{"formula": "rhombohedral Ni₅Pd", "sg": "R32", "xc": "AM05", "calculated band gap [eV]": 0.0}
{"formula": "tetragonal SrAuSn₃", "sg": "I4mm", "xc": "HISS+SOC", "calculated band gap [eV]": 0.0}
{"formula": "hexagonal YTi₃", "sg": "P6₃/mmc", "case": "lattice fixed to that of YZr₃", "xc": "HISS", "calculated band gap [eV]": 0.0}
{"formula": "tetragonal RbO₄Cl", "sg": "I-42m", "case": "lattice fixed to that of KO₄Cl", "xc": "DD-PBE0", "calculated band gap [eV]": 11.0}
{"formula": "orthorhombic Cu₂SiS₃", "sg": "Imm2", "case": "biaxial ε∥ = -1.5%, (010) plane", "xc": "DD-PBE0", "calculated band gap [eV]": 1.2, "lab value": "unstrained Cu2SiS3 (Cc): band gap 2.56 eV (powder)"}
{"formula": "orthorhombic ordered Cs₀.₅Rb₀.₅SnF₃", "sg": "Amm2", "xc": "evGW@r2SCAN", "calculated band gap [eV]": 5.2}
{"formula": "monoclinic ordered BeZn₁.₅Cd₀.₅SeTe₂", "sg": "C2", "xc": "optB88-vdW+U", "calculated band gap [eV]": 1.3}
{"formula": "zinc blende copper monobromide", "xc": "HSEsol", "calculated band gap [eV]": 2.0, "lab value": "band gap 2.91 eV (γ, 298 K, direct)"}
{"formula": "monoclinic Al₂B₄As₅P", "sg": "Cm", "xc": "r2SCAN+rVV10", "calculated band gap [eV]": 0.4}
{"formula": "cubic LiZrPdIn", "sg": "F-43m", "xc": "HSE", "calculated band gap [eV]": 0.8}
{"formula": "rhombohedral Nb₂W₅", "sg": "R-3m", "xc": "HSE", "calculated band gap [eV]": 0.0}
{"formula": "orthorhombic caesium lead bromide (CsPbBr₃)", "sg": "Cmcm", "case": "biaxial ε∥ = +1.2%, (010) plane", "xc": "HSE", "calculated band gap [eV]": 3.5}